Computed values

Q: What does hybrid DFT (HSE06) give for monoclinic Ag₂₆W₇O₃₄ (space group P2, No. 3)?
A: The formation energy is -0.92 eV/atom.

Q: What does r2SCAN+rVV10 give for triclinic LiAl(CO₃)₂·10H₂O (space group P-1, No. 2)?
A: The shear modulus is 12.4 GPa and the Young's modulus is 32.4 GPa.

Task: estimate the DFT (r2SCAN) result for triclinic CuGe₁₂Si₁₆P₃ (space group P1, No. 1).
Answer: density 3.71 g/cm³, energy above competing phases 70 meV/atom and cohesive energy 4.21 eV/atom

Q: What does r2SCAN+U give for monoclinic Cu₃O₄ (space group P2₁/c, No. 14)?
A: The density is 5.92 g/cm³ and the energy above competing phases is 72 meV/atom.

Task: estimate the r2SCAN+U result for tetragonal SrCu₂(BO₃)₂ (space group I-42m, No. 121).
Answer: largest altermagnetic splitting 0.18 eV, mean altermagnetic splitting 0.045 eV and lead of the best altermagnetic order over the best other 0.2 meV per magnetic atom

Task: estimate the r2SCANh result for tetragonal Ca₄ScO₄N (space group I4/mmm, No. 139).
Answer: magnetic moment 0.00 μB/atom

Task: estimate the DFT (r2SCAN) result for trigonal V₉In₂Bi(10-12) (space group P-3c1, No. 165).
Answer: work function 3.90 eV

Task: estimate the r2SCAN+U result for tetragonal GaMoO₄ (space group I4₁md, No. 109).
Answer: magnetic moment 0.00 μB/atom

Q: What does DFT (r2SCAN) give for Heusler Ru2TiSn (space group Fm-3m)?
A: The magnetic moment is 0.00 μB/atom.

Task: estimate the DFT (r2SCAN) result for LiAl2SiB6O13(OH)3 (space group Cm).
Answer: magnetic moment 0.00 μB/atom

Q: What does DFT (r2SCAN) give for tetragonal Lu₂MoO₅ (space group I4/m, No. 87)?
A: The formation energy is -3.05 eV/atom.

Q: What does HSEsol give for cubic Be₄Ge₅Sb₆Te (space group F-43m, No. 216)?
A: The formation energy is -0.06 eV/atom.

Q: What does DFT (r2SCAN) give for ScFe (space group Pmc21)?
A: The volume is 17.1 Å³/atom.

Q: What does DFT (r2SCAN) give for trigonal PbSnMoO₆ (space group P3, No. 143)?
A: The formation energy is -1.78 eV/atom.

Q: What does r2SCAN+U give for monoclinic AlRuVO₅ (space group Cc, No. 9)?
A: The volume is 9.6 Å³/atom.

Task: estimate the r2SCAN+U result for monoclinic FeZrO₄ (space group Pc, No. 7).
Answer: formation energy -2.51 eV/atom

Task: estimate the DFT-PBEsol result for monoclinic SrCeBiAuO₆(010) (space group Pm, No. 6).
Answer: surface energy 0.97 J/m2

Q: What does r2SCAN+rVV10 give for tetragonal Ru₂IrO₇ (space group P4₂/mmc, No. 131)?
A: The largest atomic moment is 0.82 μB, the magnetisation is 0.00 T and the size of the spin polarisation at Fermi level is 0.00 %.

Q: What does r2SCAN+U give for monoclinic Li₆Mn₂O₅F₃ (space group C2/m, No. 12)?
A: The lead of the best altermagnetic order over the best other is -11.3 meV per magnetic atom.

Q: What does DFT (r2SCAN) give for tetragonal LiBC (space group I4₁md, No. 109)?
A: The magnetic moment is 0.00 μB/atom.

Q: What does DFT (r2SCAN) give for cubic LuCo₃Cr₄O₁₂(111) (space group Im-3, No. 204) (remark: may be polar)?
A: The surface energy is 1.73 J/m2.

Task: estimate the DFT (r2SCAN) result for monoclinic Ta₃C (space group P2₁/m, No. 11).
Answer: formation energy -0.44 eV/atom

Task: estimate the DFT (r2SCAN) result for Ti4As3 (space group I-43d).
Answer: bulk modulus 141 GPa

Experimentally, TiGa3 (I4/mmm) has a volume of 15.75 Å³/atom (diffraction).
Task: estimate the DFT (r2SCAN) result for D022-TiGa₃ (spin-restricted).
Answer: volume 15.4 Å³/atom